Simulation summary

alpha-Al2O3 [R-3c]
functional: r2SCANh
theoretical min. direct gap: 8.17 eV
lab value: band gap 8.8 eV (α (sapphire))

antifluorite Be₂C
functional: optB88-vdW
theoretical min. direct gap: 4.23 eV

gamma-CuBr [F-43m], on the r2SCAN structure
functional: r2SCAN0
theoretical min. direct gap: 3.17 eV
lab value: band gap 3.08 eV (γ, cubic, direct, at low temperature)

wurtzite GaN [P6₃mc]
functional: PBE0
theoretical min. direct gap: 3.90 eV
lab value: band gap 3.45 eV (hexagonal)

rhombohedral TaAgO₃ [R3c]
functional: RPBE
theoretical min. direct gap: 2.36 eV

rhombohedral ReCl₃ [R3̄m]
functional: PBE0
remark: it relaxed far from the starting structure
theoretical min. direct gap: 2.57 eV

B₂S₃-I
functional: r2SCAN0
theoretical min. direct gap: 4.28 eV

trigonal Bi₂Cs₃Br₉
functional: DFT-HSE06
theoretical min. direct gap: 3.32 eV
lab value: optical gap 2.84 eV (spectroscopic ellipsometry)

β-Ga₂O₃, structure relaxed at the r²SCAN level
functional: TASK
theoretical min. direct gap: 4.12 eV
lab value: smallest direct gap 4.9 eV (β, ARPES)

beta-UO3 [P21]
functional: DFT-HSE06
theoretical min. direct gap: 3.36 eV
lab value: band gap 2.17 eV (experimental value quoted from Idriss)

RuSe2 [Pa-3]
functional: HSEsol
theoretical min. direct gap: 1.56 eV

monoclinic InKS₂ [C2/c], r2SCAN+rVV10 optimized structure
functional: HISS
theoretical min. direct gap: 3.75 eV

orthorhombic ScPrO₃ [Pnma], structure relaxed at the r²SCAN level
functional: an optimally tuned hybrid
remark: 4f levels left out
theoretical min. direct gap: 6.69 eV
lab value: band gap 4.74 eV

orthorhombic LiCsSO₄ [Pnma]
functional: rev-vdW-DF2
theoretical min. direct gap: 5.30 eV

orthorhombic BeBr₂ [Ibam]
functional: HSEsol
theoretical min. direct gap: 6.67 eV

monoclinic GaTe
functional: r2SCAN+D3
theoretical min. direct gap: 1.37 eV
lab value: band gap 1.66 eV (monoclinic layered, photoluminescence)

1T-PtS2 [P-3m1], on the r2SCAN+rVV10 structure
functional: G0W0 from r2SCAN
theoretical min. direct gap: 1.57 eV

antifluorite Li2Se [Fm-3m]
functional: HSE06+D3
theoretical min. direct gap: 4.83 eV

orthorhombic Cd₃Cs₂Te₄ [Ibam], r2SCAN+rVV10 optimized structure
functional: HISS
theoretical min. direct gap: 2.79 eV
lab value: band gap 2.45 eV (single crystal, direct, undoped)

Bi2Mo3O12 [P21/c], on the r2SCAN structure
functional: G0W0 from r2SCAN
theoretical min. direct gap: 4.21 eV
lab value: band gap 2.88 eV

tetragonal InAgTe₂ [I4̄2d]
functional: HSE06, corrected for spin-orbit coupling
theoretical min. direct gap: 0.75 eV
lab value: smallest direct gap 1.12 eV (300 K, absorption)

δ-Er2S3 [P21/m], on the r2SCAN structure
functional: HLE17
remark: 4f levels left out
theoretical min. direct gap: 2.01 eV
lab value: band gap 2.58 eV (monoclinic, single crystal)

double perovskite Cs2NaFeCl6 [Fm-3m]
functional: DFT-HSE06
theoretical min. direct gap: 3.15 eV
lab value: band gap 2.48 eV (cubic ordered double perovskite, single crystal, 90 K, optical absorption)

KSbSe2 [P-1], on the r2SCAN+rVV10 structure
functional: G0W0 from PBE
theoretical min. direct gap: 2.33 eV

orthorhombic VPbO₃Cl [Pnma]
functional: SCAN
theoretical min. direct gap: 2.56 eV
lab value: band gap 2.25 eV (powder, diffuse reflectance)

α-BaZn2As2 [Pnma]
functional: revPBE+D3
theoretical min. direct gap: 0.32 eV

powellite (MoCaO₄), structure relaxed at the r²SCAN level
functional: QSGW
theoretical min. direct gap: 6.82 eV
lab value: band gap 4.76 eV (single crystal, optical absorption edge)

BiVO2(SeO3)2 [P21/c]
functional: B3LYP
remark: it relaxed far from the starting structure
theoretical min. direct gap: 4.59 eV

CaFe2O4-type In₂SrO₄
functional: HSEsol
theoretical min. direct gap: 3.65 eV
lab value: band gap 3.6 eV (tunnel structure)

monoclinic GeP, r2SCAN+rVV10 optimized structure
functional: DD-RSH-CAM with spin-orbit coupling
theoretical min. direct gap: 1.32 eV
lab value: band gap 0.9 eV

Cr₂CoO₄ spinel
functional: optB86b-vdW
theoretical min. direct gap: 0.45 eV
lab value: band gap 2.5 eV (single crystal, 10 K, optical conductivity onset from reflectivity)

alamosite (PbSiO₃)
functional: r2SCAN+D4
theoretical min. direct gap: 3.50 eV